DFT results

ordered InSe0.75S0.25 in Pm
functional: optB86b-vdW
hole conductivity effective mass (directional harmonic mean): 0.280 m0

MnP-type NiSi in Pnma, Ga substituting for Si, 1 in 16
functional: DFT (PBEsol)
cell parameter a: 5.117 angstrom
cell length b: 3.356 angstrom
cell length c: 5.529 angstrom
average distance from the impurity site to the 8 nearest atoms: 2.471 angstrom
volume change per atom: 0.604 %

V5Si3 in P63/mcm, neutral C interstitial, 32-atom cell, V-rich
functional: DFT (PBE)
formation energy E_f: -2.61 eV

(11-20)-oriented hexagonal Si2W surface in P6_222, 5.3 Å film
functional: optB88-vdW
computed energy gap: 0.00 eV
experiment: Si2W (hexagonal, P6222): band gap = 0.4 eV (film, resistivity vs temperature)

(11-20)-oriented Be2CCaS surface in P3m1, 6.9 Å film
functional: HSE06@PBE
computed smallest direct gap: 2.721 eV

half-Heusler CoSbV
functional: vdW-DF-cx
remark: doubtful
DOS near E_F (about ±0.4 eV): 0.997 states/eV per atom
spin polarization around the Fermi energy: 84.89 %

Al2GaInTe4 in I222
functional: DFT-LDA
remark: doubtful: it includes the strain energy of another functional's geometry
alloy formation enthalpy from the I-42m parent compounds In3GaTe4 and Al3GaTe4: -41.95 meV atom⁻¹

Co2Cs4F12LiNa in R3m
functional: DFT (PBEsol)
net magnetic moment μ: 0.40 μB per atom

CaTe, (110) thin film, about 9 Å thick, with Cd for the outermost Ca
functional: r2SCAN meta-GGA
valence band maximum below the vacuum level: 5.57 eV

(010)-oriented As2OSi2 surface in Cmc2_1, 6.3 Å film
functional: DFT (PBEsol)
mean nearest-neighbor separation: 1.951 angstrom
geometric slab thickness excluding atomic radii: 3.083 angstrom
shortest interatomic distance: 1.672 angstrom

Sb4Se3S3 in Pmn21
functional: HSE06@PBE
computed smallest direct gap: 1.375 eV
experiment: Sb4Se3S3 (alloy, Pnma): band gap = 1.33 eV (nanostructure, optical absorption)

ordered Mg1.5Zn0.5In in P-62m, H_i^0 center, 36-atom cell, from the pure elements
functional: DFT (PBE)
formation energy E_f: 0.33 eV

(010)-oriented α-CsFO2S surface in Pnma, 12.6 Å film
functional: DFT (PBEsol)
mean nearest-neighbor separation: 1.855 angstrom
geometric slab thickness excluding atomic radii: 11.68 angstrom
shortest interatomic distance: 1.468 angstrom

La2ScAlO6 in R-3
functional: DFT (PBE)
remark: doubtful: it includes the strain energy of another functional's geometry
formation energy: -3.47 eV atom⁻¹

(111)-oriented Nb surface, 6.7 Å film
functional: rev-vdW-DF2
work function φ: 3.86 eV
experiment: work function = 4.36 eV (bcc, single crystal, (111) face)

(100)-oriented Co4NiPt2 surface in C2/m, 4.2 Å film
functional: DFT (PBEsol)
mean nearest-neighbor separation: 2.374 angstrom
geometric slab thickness excluding atomic radii: 3.203 angstrom
shortest interatomic distance: 2.308 angstrom

ordered CdS0.5Se0.5 in P4/mmm
functional: DFT-LDA
remark: doubtful
DOS near E_F (about ±0.2 eV): 0.148 states/eV per atom

wurtzite SiGe in P63mc, (11-20) surface, 7.8 Å film, hydrogen-capped
functional: HSE06@PBE
valence band maximum below the vacuum level: 5.14 eV

fcc Ti
functional: PET-MAD-S 1.6 (machine-learned potential)
mean atomic volume: 17.7 Å³ per atom
experiment: Ti (P63/mmc): volume = 17.64 Å³/atom (diffraction)

HfZrTiN3 in P3m1, neutral N vacancy (next to 3 Ti and 3 Zr), 24-atom cell, from the pure elements
functional: DFT (PBE)
formation energy E_f: 2.81 eV

(110)-oriented Al2CuRu surface in Cmme, 4.3 Å film
functional: r2SCAN meta-GGA
remark: doubtful: it includes the strain energy of another functional's geometry
γ_surf: 1.76 J/m2

Ga2AlInO6 in R3
functional: TPSS
computed largest E_g near the Fermi energy: 2.791 eV
computed highest occupied to lowest unoccupied eigenvalue gap: 2.791 eV

SnSi in Pmma, (100) surface, 6.4 Å film, hydrogen-capped
functional: DFT-LDA
computed energy gap: 0.15 eV

CN2NbW2 in C2, N_i^0 center, 24-atom cell
functional: DFT (PBEsol)
DOS near E_F (about ±0.4 eV): 0.272 states/eV per atom